Simulation summary

Q: What does PBE+D3(BJ) give for a sheet of Hf₂ZrS₂Se₄ in #8 (2 layers thick)?
A: The computed bandgap energy is 0.45 eV.

Q: What does PBE+D3 give for a sheet of Sn2S3Se in Cm (4 layers)?
A: The computed bandgap energy is 0.67 eV.

Task: estimate the DFT-PBE result for the (010) facet of Ga₅P₄As in #8 (slab thickness = 5.9 Å).
Answer: CBM depth below vacuum 4.85 eV

Q: What does PET-OMat-S (machine-learned potential) give for the (001) facet of Ni₃Sn₂Bi₂ in #12 (slab thickness = 10.5 Å)?
A: The surface energy γ is 0.48 J m-2.

Task: estimate the optB88-vdW result for the (112̄0) facet of PbMgSSe in #160 (slab thickness = 4.0 Å).
Answer: CBM depth below vacuum 3.04 eV

Q: What does r²SCAN+SOC give for Mo substituting for Nb in TiNbRu4Al2 in R-3m (1 in 4)?
A: The ΔE_sub is 0.70 eV.

In experiments on ZnSe (F-43m), the surface energy is 0.6 J/m² ((110) face, fracture energy, fracture experiments).
Task: estimate the DFT (LDA) result for the (101̄0) facet of 2H-ZnSe (slab thickness = 3.4 Å).
Answer: surface energy γ 0.41 J m-2

Task: estimate the hybrid DFT (HSE06) result for a (11-20) film of TaN (about 9 Å thick, with W for the outermost Ta) (remark: doubtful: this k-mesh is coarse for a metal).
Answer: electron work function 4.85 eV

In experiments on TlSe (I4/mcm), the volume is 28.02 Å³/atom (diffraction).
Q: What does MACE-MPA-0 (machine-learned potential) give for tetragonal TlSe?
A: The volume is 31.1 Å³ per atom.

Experiment gives Al0.5In0.5N (alloy, wurtzite, P63mc) an optical gap of 2.56 eV (film, sputtered on sapphire, degenerate n-type 10^20-10^21 cm-3, Burstein-Moss shifted).
Q: What does PBE0@PBE give for the (112̄0) facet of InAlN₂ in #156 (slab thickness = 10.0 Å)?
A: The computed bandgap energy is 2.63 eV.

Q: What does DFT-PBE give for Al8Sb3As3Bi2 in Fmm2?
A: The electron effective mass is 0.06 m_0.

In experiments on Ru2FeSn (Fm-3m), the ordered moment is 3.16 μB (for Fe, 15 K, neutron powder diffraction).
Task: estimate the DFT (r2SCAN) result for Heusler Ru₂FeSn.
Answer: near-Fermi-level density of states (DOS, window half-width ≈ 0.2 eV) 0.496 states/eV per atom, avg. Fermi velocity vF 4.444 10⁵ m/s, DOS spin polarization near EF 20.42 % and maximum site-projected spin moment 3.293 μ_B

Q: What does DFT (LDA) give for the (110) facet of FeNi₃B₂ in #42 (slab thickness = 3.6 Å) (remark: not the ground state)?
A: The net spin moment is 0.52 μB/atom.

Task: estimate the DFT (LDA) result for the (112̄0) facet of VTiCN in #160 (slab thickness = 8.8 Å).
Answer: surface energy γ 3.31 J m-2

Task: estimate the MACE-MPA-0 (machine-learned potential) result for a neutral O vacancy (V_O) (site 4 of 4) in SrCaRu₂O₆ in #38 (30-atom cell, μi = μi(pure element)).
Answer: formation energy E_f 3.64 eV

Q: What does PBE+D4 give for BaCuInH₆ in #216?
A: The computed bandgap energy is 0.00 eV.

Q: What does DFT (LDA) give for Hf₂TaNbTe₈ in #12 (remark: doubtful: it includes the strain energy of another functional's geometry)?
A: The E_form is -0.57 eV per atom.

Task: estimate the DFT-PBEsol result for V substituting for Ta in TaNb2WRu2 in P4mm (1 in 4).
Answer: near-Fermi-level density of states (DOS, window half-width ≈ 0.4 eV) 0.904 states/eV per atom

Q: What does DFT-PBE give for an I substitutional on Te (I_Te) (next to 1 Bi and 2 Sb) in a sheet of Bi₂Sb₂SeTe₅ (I doping level: 20%)?
A: The a is 4.570 Å, the unit-cell parameter b is 7.470 Å, the separation of the outermost nuclei along the surface normal is 7.354 Å, the average nearest-neighbor distance at the 3-coordinate dopant site is 3.254 Å and the ΔA_atom/A_atom is 5.274 %.

Task: estimate the PBE+D3(BJ) result for a sheet of NbSe₂ in #194 (3 layers thick).
Answer: mean nearest-neighbor separation 2.594 Å, separation of the outermost nuclei along the surface normal 16.03 Å and avg. interlayer spacing 6.328 Å

Experimentally, Te (P3121) has an electron affinity of 4.6 eV.
Task: estimate the PBEsol+D3 result for the (0001) surface of trigonal Te in P3121 (6.0 Å film).
Answer: CBM depth below vacuum 5.23 eV

Task: estimate the PBE+D3(BJ) result for a sheet of HfZr₂VSe₈ in #12 (1 layer thick) (remark: doubtful).
Answer: cleaving energy 0.49 J m-2

Task: estimate the DFT-PBE result for the (112̄0) facet of BiPd in #194 (slab thickness = 8.5 Å) (remark: doubtful: it includes the strain energy of another functional's geometry).
Answer: surface energy γ 0.66 J m-2

Task: estimate the DFT-PBEsol result for the (001) surface of CoNiGeSi in P21/m (5.9 Å film).
Answer: surface energy γ 1.90 J m-2